DFT results

Ta5CuGe2 (I4/mcm) by r2SCAN => atomic volume 16 Å³ per atom
CrTaO4 (P2/m) by r²SCAN+U (remark: the magnetic order is undecided) => maximum on-site magnetic moment 2.47 μ_B, magnetisation μ$_{0M}$ 0.26 T, ferromagnetic stabilization energy relative to the lowest competing magnetic order -3 meV per magnetic atom
YBiZrO4Se (R3m), (10-11) surface by r²SCAN+rVV10 => surface energy per unit area 0.9 J/m2
ThPt$_2$Se$_4$ (P4$_2$/mmc) by r2SCAN => atomic volume 24 Å³ per atom
ScCuOSe (P4/nmm), temperature: 600, bands: hse06, carriers: holes, doping: 21 by strained cells' levels (r²SCAN, without spin-orbit coupling) => DP constant for holes 2.5 eV
orthorhombic AgSCN (Pnnm) by r2SCAN => shear modulus 6 GPa, Young's modulus (Y) 17 GPa
Ni$_5$PrP$_2$ (Immm) by r2SCAN => formation energy from the elements -0.7 eV atom⁻¹
Zn3BeS4 (R3m) by r2SCAN => lattice thermal conductivity along the a axis at 300 K from the Boltzmann transport equation with r2SCAN 19.30 W/(m K), phonon thermal conductivity along b at 300 K from r²SCAN Boltzmann transport calculations 19.30 W/(m K), c-axis phonon thermal conductivity κ$_{ph}$ at T = 300 K (Boltzmann transport equation, r²SCAN meta-GGA) 16.86 W/(m K), phonon MFP at 50% of cumulative κ$_L$ at 300 K from the Boltzmann transport equation with r2SCAN 157.8 nm, average LTC at 300 K excluding isotope scattering, from r2SCAN Boltzmann transport calculations 19.77 W/(m K), 4-phonon to total scattering rate ratio for heat-carrying modes (phonon BTE, r2SCAN, 300 K) 10.7 %
Ti$_2$HgO$_5$ (P$\bar{1}$) by r²SCANh => atomic volume 16 Å³ per atom
α-SnSe (Pnma) by HSE06 => calculated direct band gap 1.52 eV, calculated band gap including spin-orbit coupling 1.16 eV [lab value: smallest direct gap = 1.05 eV (orthorhombic layered Pmcn, 300 K, polarised white-light reflection/transmission), band gap = 0.9 eV (orthorhombic GeS type)]
La3MgH4 (P4/mmm) by r2SCAN => crystallographic density D$_x$ 4.70 g/cc, signed distance to the hull of all other phases (positive above) 30 meV per atom, atomization energy per atom 3.41 eV atom⁻¹, N(E$_F$) 0.58 per eV per atom
ordered LiMgIn$_{0.5}$Ga$_{1.5}$AlTe$_4$ (P2$_1$) by r²SCAN+rVV10 => calculated electronic band gap 0.4 eV
In$_4$BaTe$_7$ (Pmn2$_1$) by r²SCAN+rVV10 => atomic volume 37 Å³ per atom
Pd$_3$Na$_2$B (P6/mmm) by LDA => atomic volume 17 Å³ per atom
PbTlF$_3$ (Pm$\bar{3}$m) by r²SCAN+rVV10 => shear modulus 14 GPa, Young's modulus (Y) 38 GPa
NiPrSbO$_6$ (P312) by r2SCAN (remark: 4f moments left out) => net spin moment 0.0 Bohr magnetons per atom
Al$_2$HgSiSb$_4$ (I$\bar{4}$2m) by r²SCAN, Reuss's bound at 300 K => r2SCAN Reuss-averaged bulk modulus at 300 K 52.5 GPa
Na3AgGeTe4 (P-43n), (100) surface by r²SCAN+rVV10 (remark: perhaps lowered by a distortion) => surface energy per unit area 0.3 J/m2
W$_3$Nb (Fm$\bar{3}$m), (331)-oriented surface by r2SCAN => surface energy per unit area 3.5 J/m2
Ga$_2$ZnTe$_2$Se$_2$ (C2) by r²SCAN+rVV10 => atomic volume 27 Å³ per atom
AlLi$_8$N (P3m1) by r2SCAN => formation energy from the elements -0.3 eV atom⁻¹
monoclinic TaLaO$_4$ (P2$_1$/c) by HSE06 => calculated direct band gap 5.17 eV
ordered Hf$_{0.75}$Ti$_{0.25}$NiGe (P$\bar{4}$3m) by r²SCAN with the gap of HSE06, with independent particles => extinction coefficient κ of the film at a wavelength of 365 nm 2.49, refractive index n of the film at 365 nm 4.02
IrGaSi6 (R-3m), (0001) surface by r2SCAN => surface energy per unit area 1.1 J/m2